DFT results

ordered AgInSe₀.₅S₁.₅ [C2] was studied in r2SCAN, where its lattice thermal conductivity in its best direction at 300 K by the Boltzmann equation in r2SCAN equals 0.98 W/(m K).

Within r2SCAN+U, spinel Fe₂GeO₄ is found to have a share of the heat-carrying phonons' scattering that is by four-phonon collisions at 300 K by the Boltzmann equation in r2SCAN+U of 3.1 %.

A (210)-oriented surface of Cd₂Zn [Fm-3m] was studied in r2SCAN, where its work function equals 4.07 eV.

anti-CdI2-type Ti2O [P-3m1] was studied in r2SCAN, where its phonon-limited resistivity at 300 K along the best direction in r2SCAN equals 12.34 μΩ cm, its ratio of the highest to the lowest resistivity by direction in r2SCAN equals 2.23, its phonon-limited resistivity at 77 K by Ziman's formula in r2SCAN equals 1.15 μΩ cm, its rise of the phonon-limited resistivity with temperature at 300 K in r2SCAN equals 0.435 % per K, its Drude lifetime of the electrons at 300 K in r2SCAN equals 17.4 fs and its plasma energy in r2SCAN equals 3.80 eV.

BaY₂ZnO₅ [Pnma] was studied in r2SCAN, where its density equals 6.14 g/cm³, its energy above competing phases equals 1 meV/atom and its cohesive energy equals 6.05 eV/atom.

La₃HgO₂ [C2/m] was studied in r2SCAN, where its shear modulus equals 16 GPa and its Young's modulus equals 43 GPa.

Within r2SCAN, chalcopyrite LiInTe₂ is found to have a lattice thermal conductivity in its best direction at 300 K by the Boltzmann equation in r2SCAN of 6.37 W/(m K).

Ba2InNbO6 [Fm-3m] was studied in r2SCAN, where its volume equals 14.3 Å³ per atom.

Within r2SCAN, rutile FeF2 [P42/mnm] is found to have a volume of 12.0 Å³ per atom. Experiment gives it a volume of 12.17 Å³/atom (diffraction).

Within r2SCAN, the (110) surface of Na8BeAl4Si7O24Cl2 [P-4] (remark: perhaps lowered by a distortion) is found to have a surface energy of 1.26 J/m².

Within r2SCAN, antiperovskite La₃InC is found to have a density of 6.23 g/cm³, an energy above competing phases of 6 meV/atom, a cohesive energy of 4.82 eV/atom and a states at Fermi level of 0.55 per eV per atom.

Within DD-r2SCANH with spin-orbit coupling, MgZnS2 [Pna21] is found to have an excess of the least direct gap over the band gap by DD-r2SCANH of 0.00 eV.

Within r2SCAN+rVV10, ordered MgTe₀.₇₅S₀.₂₅ [Pmm2] is found to have a net moment of 0.00 μB per atom.

In6Se7 [P21/m] (temperature: 300) was studied in Boltzmann equation in PET-MAD, on a structure that the potential relaxed and DFT didn't, where its share of the lattice thermal conductivity that is tunnelling between modes at 300 K by the Boltzmann equation in a learned potential equals 37.79 %, its share of the heat-carrying phonons' scattering that is by four-phonon collisions at 300 K by the Boltzmann equation in a learned potential equals 13.1 %, its free path beyond which half of the heat is carried at 300 K by the Boltzmann equation in a learned potential equals 5.5 nm, its lattice thermal conductivity along a at 300 K by the Boltzmann equation in a learned potential equals 0.49 W/(m K), its lattice thermal conductivity along b at 300 K by the Boltzmann equation in a learned potential equals 0.91 W/(m K) and its lattice thermal conductivity along c at 300 K by the Boltzmann equation in a learned potential equals 0.41 W/(m K).

Within HSE06, MgGa₂N₂ [R-3m] is found to have a computed band gap of 2.35 eV.

beta-MnO2 [P42/mnm] was studied in r2SCAN+U, where its mean linear thermal expansion at 300 K in the full quasi-harmonic approximation by r2SCAN+U equals 4.8 10⁻⁶/K, its share of the positive part of the expansion at 300 K that modes with a negative Grüneisen parameter cancel, by r2SCAN+U equals 4 % and its thermoelastic relaxation strength at 300 K by r2SCAN+U equals 4.65 parts per thousand. Experimentally, it has a linear thermal expansion coefficient of 8.53 10⁻⁶/K (powder, 298 to 673 K, high-temperature in situ X-ray diffraction in air).